PBE predicts that PtIr (space group R-3m) has a near-Fermi-level density of states (DOS, window half-width ≈ 0.2 eV) of 1.326 states/eV per atom and a mean Fermi speed of 4.926 10⁵ m/s.

PBE+D3(BJ) gives a neutral Te vacancy in Ba2OTe (space group C2/m) (under +0.75% of biaxial strain in the (11-20) plane (on the ordered crystal's own axes), 36-atom cell, from the pure elements) (remark: doubtful: it includes the strain energy of another functional's geometry) an energy of formation of 3.51 eV.

r2SCAN predicts that a film, in (11-20) orientation, of VSe (about 7 Å thick, with S for the outermost Se) has a total magnetic moment per atom of 1.35 μB per atom.

HSE06 predicts that In4Al2B2SbAs7 (space group Amm2, #38) (remark: doubtful: it includes the strain energy of another functional's geometry) has a mixing energy relative to In2AlBSb4 and In2AlBAs4 in the Pmm2 structure of -10.05 meV atom⁻¹.

PBE gives N substituting for C (next to 1 Si and 3 Ti) in TiSiC2 (space group R3m) (6.25% N) (remark: doubtful) a total magnetic moment per cell of 0.424 Bohr magnetons and a largest single-site spin moment (m_max) of 0.051 Bohr magnetons.

SevenNet-l3i5 (machine-learned potential) predicts that Ge substituting for Al in wurtzite AlAs (space group P63mc) (1 in 18) has a substitution energy E_sub of 1.15 eV.

PBE gives the (11-20) surface plane of Pb5S4Te (space group R-3m, #166) (4.3 Å film) an ionization potential (IP) of 4.80 eV.

PBE gives an aluminum substitutional on tin (AlSn) in SnSe2 (space group I4_1/amd, #141) (1 in 8) a lattice parameter a of 7.744 Å, a cell length c of 10.96 Å, a doped-site bond distance d_avg, averaged over the 6 nearest neighbours of 2.611 Å and a change in cell volume per atom of -2.955 %.

PBE gives the (110) surface plane of chalcopyrite ZnGeP2 (space group I-42d, #122) (7.8 Å film) a computed Eg^dir of 1.090 eV. Experiment gives bulk ZnGeP2 (chalcopyrite, I-42d) a smallest direct gap of 2.37 eV (298 K).

LDA gives a 2D slab of Sc2SeTe2 (space group R3m, #160) (2 layers) a computed energy band gap of 0.39 eV.

PBEsol predicts that rock-salt CsBr (space group Fm-3m) has a lattice parameter a of 7.201 Å, a crystal density of 3.785 g cm⁻³, a mean NN distance of 3.601 Å and a mean interatomic distance between bromine and its 6 nearest neighbouring atoms of 3.601 Å. In experiments on it, a = 7.23 Å (β, rock-salt). In experiments on CsBr (CsCl structure, Pm-3m), the density is 4.456 g/cm³.

PBEsol gives a chlorine substitutional on selenium (ClSe) (site 1 of 3) in Pb2Sn4S3Se3 (space group Pm, #6) (1 in 6) a substitution energy E_sub of -0.09 eV.

mBJ predicts that CsK3Se2S4 (space group Cm, #8) has a computed energy band gap of 1.96 eV.

PBEsol gives CdHfO3 (space group Cm, #8) a lattice parameter a of 13.48 Å, a length of lattice vector b of 3.261 Å, a cell length c of 5.587 Å, a crystal density of 9.169 g cm⁻³, a mean NN distance of 2.098 Å and a lattice angle β of the conventional cell of 90.68 deg.

PBE predicts that YAlN2 (space group R3m, #160) has a lattice parameter a of 3.413 Å, a cell length c of 17.16 Å, a crystal density of 4.143 g cm⁻³, a mean NN distance of 2.005 Å and a separation of the closest pair of atoms of 1.896 Å.

PBEsol predicts that Cd2HgS3 (space group P3m1) has a lattice parameter a of 4.142 Å and a cell length c of 20.22 Å.

r²SCAN+D3(BJ) predicts that the (100) surface plane of MgSiO3 (space group C2/m, #12) (20.7 Å film) has an ionization potential (IP) of 6.82 eV.

MACE-MPA-0 (machine-learned potential) predicts that pyrite PdSe2 has a volume per atom of 20.4 Å³/atom. In experiments on PdSe2 (Pbca), the volume is 21.20 Å³/atom (diffraction).

r²SCAN+D3(BJ) gives Br substituting for S in wurtzite CdS (space group P63mc) (1 in 24) (remark: doubtful: it includes the strain energy of another functional's geometry) a substitution energy E_sub of 1.06 eV.

LAK predicts that the (11-20) surface plane of B2NP (space group R3m, #160) (8.7 Å film) has a computed Eg^dir of 1.563 eV.

PBE predicts that a tin substitutional on titanium (SnTi) in tausonite (SrTiO3) (1 in 8) (remark: doubtful) has a substitution energy E_sub of 5.01 eV.

LDA gives Sc2ZnPb (space group P4/mmm, #123) a near-Fermi-level density of states (DOS, window half-width ≈ 0.2 eV) of 0.646 states/eV per atom and a mean Fermi speed of 3.112 10⁵ m/s.

r2SCAN gives B2 AlCo (space group Pm-3m, #221) a GH of 139.2 GPa, a polycrystalline Young's modulus (Hill) of 338.7 GPa, a C11 of 344.6 GPa, a C12 of 125.8 GPa, a C44 of 163.7 GPa and a Hill-averaged Poisson ratio of 0.216. As measured, AlCo (Pm-3m) has a Young's modulus of 294 GPa (B2).

PBEsol predicts that Al substituting for Ge in WGeSi (space group P4/mmm) (1 in 8) has a lattice parameter a of 3.254 Å, a cell length c of 8.027 Å, a doped-site bond distance d_avg, averaged over the 10 nearest neighbours of 2.667 Å and a change in cell volume per atom of -0.068 %.